GaGe2Sb [I-42d] was studied in PBEsol, where its average volume per atom equals 26 Å3/atom.
CrFe4 [I4/mmm] was studied in TM (remark: doubtful), where its density of states N(E) averaged over approximately E_F ± 0.2 eV equals 0.776 states/eV per atom, its spin polarization near the Fermi level equals 21.70 % and its largest local magnetic moment (spin contribution) equals 2.409 μ_B.
Al₃RhSc₃Si₂ [No. 189] was studied in MACE-MPA-0 (machine-learned potential), where its bulk elastic modulus equals 103 GPa.
Ga₂Cs₂As₂O [No. 12] was studied in r2SCAN, where its theoretical band gap equals 1.3 eV.
MnScKCl₆ [No. 149] was studied in HSE06, where its lattice parameter a equals 6.576 Å, its lattice parameter c equals 6.969 Å, its calculated density equals 2.238 g/cm3 and its average distance from each atom to its closest neighbor equals 2.580 Å.
Within TASK, NbLi₃O₄ [No. 139] (pressurized to 1.5 GPa) is found to have a theoretical minimum direct band gap of 2.068 eV.
Within rVV10, PtSn₂Se₆ [No. 162] ((0001)-plane biaxial strain: +1.5%, cell clamped out of plane) is found to have a theoretical minimum direct band gap of 0.174 eV.
MgHfAsP [P2/m] was studied in r2SCAN+SOC, where its density of states N(E) averaged over approximately E_F ± 0.4 eV equals 0.138 states/eV per atom and its ΔH_mix relative to MgHfAs₂ (R3̄m) and MgHfP₂ (R3̄m) equals 9.718 meV atom⁻¹.
Bi₂Mg₂NaK [No. 99] was studied in HSE06, where its average volume per atom equals 32 Å3/atom.
Within r2SCAN+D3(BJ), Na5LiO6 [Cm] is found to have a theoretical band gap of 2.9 eV.
Zn₂CdMg [No. 139] was studied in LDA, where its density of states N(E) averaged over approximately E_F ± 0.2 eV equals 0.304 states/eV per atom.
TaAlO₄ [No. 109] was studied in HSE06, where its theoretical band gap equals 4.3 eV.
delafossite AlAgO₂ [No. 166] was studied in G0W0+BSE, where its binding energy E_bind of the lowest momentum-direct exciton equals 0.418 eV and its refractive index at 589 nm including excitonic effects equals 2.336.
Within PET-OMat-S (machine-learned potential), Ga₂Au₂YSr [No. 164] is found to have a lowest zone-center optical phonon frequency (negative if imaginary) of 61.86 cm-1.
Within HSE03, In₂PBi [No. 160] (constrained to the In₂PSb lattice) is found to have a theoretical band gap of 0.0 eV.
Sr2ZnCuO4 [Amm2] was studied in HSE06, where its average volume per atom equals 14 Å3/atom.
Within vdW-DF2, LiSeAsS [No. 6] is found to have a lowest zone-center optical phonon frequency (negative if imaginary) of 97.48 cm-1.
Ga₄AlN₃O₃ [No. 25] was studied in r2SCAN, where its ΔE_f equals -1.4 eV atom⁻¹.
AlIn₂NAs₂ [No. 156] was studied in HSEsol, where its theoretical band gap equals 0.0 eV.
RhSrKF₆ [No. 149] was studied in AM05, where its ΔE_f equals -2.7 eV atom⁻¹.
Within GFN1-xTB (tight binding), ZnCu₂Cl₄ [No. 121] is found to have a bulk elastic modulus of 21 GPa.
Within PET-MAD-S 1.6 (machine-learned potential), TaNb5Si2 [P-4m2] is found to have a ΔE_f of -0.4 eV atom⁻¹.
When BeSe (F-43m) is measured, the highest zone-centre phonon is 501 cm⁻¹ (film, Raman scattering). Within SOGGA11, zinc-blende BeSe [F-43m] (at 10 GPa) (remark: without LO-TO splitting) is found to have a maximum zone-center phonon frequency (no LO-TO splitting) of 583 cm-1.
Mo₂Ti₂S₅Te₃ [No. 156] (+2.25% uniaxial deformation along [11̄00]) was studied in MS-B86bl, where its density of states N(E) averaged over approximately E_F ± 0.4 eV equals 0.409 states/eV per atom.